Simulation summary

Q: What does DFT-PBEsol give for cubic ordered Ta3Sn0.5Ge0.5 (Pm-3) (+1% isotropic strain within the (001) plane)?
A: The density of states within about 0.2 eV of the Fermi level is 1.107 states/eV per atom, the energy relative to the unstrained cell is 2.817 meV/atom and the mean in-plane stress, positive in tension is 3.224 GPa.

Q: What does DFT-PBEsol give for cubic Pt2ZnSn (F-43m) (external pressure of 8 GPa)?
A: The density of states within about 0.2 eV of the Fermi level is 0.463 states/eV per atom and the mean Fermi velocity is 7.295 10⁵ m/s.

Q: What does DFT-PBE give for NaCuH2S2 (Pccm)?
A: The formation energy is -0.37 eV per atom.

Task: estimate the HSE06@PBE result for trigonal AlYO3 (P3m1) (+2% biaxial strain in (0001), no Poisson relaxation).
Answer: calculated band gap 4.28 eV

Task: estimate the DFT-r2SCAN result for beta-quartz silicon dioxide (uniaxial [1-100] strain of +1.5%).
Answer: volume 13.7 Å³ per atom
In experiments on unstrained SiO2 (P6222), the volume is 13.23 Å³/atom (diffraction).

Q: What does DFT-PBE give for α-lithium aluminum oxide (R-3m) (remark: without LO-TO splitting)?
A: The highest zone-center phonon frequency is 703 cm⁻¹.

Task: estimate the rev-vdW-DF2 result for SnMoO5 (P21/m) (-0.8% biaxial strain in the (001) plane) (remark: doubtful: the k-points may have missed a band edge, or a crossing of bands).
Answer: mean electron effective mass 2.90 electron masses

Q: What does r2SCAN+rVV10 give for monoclinic ordered Sn0.25Ge0.75Se (Cc) (remark: doubtful: it includes the strain energy of another functional's geometry)?
A: The formation energy is -0.27 eV per atom.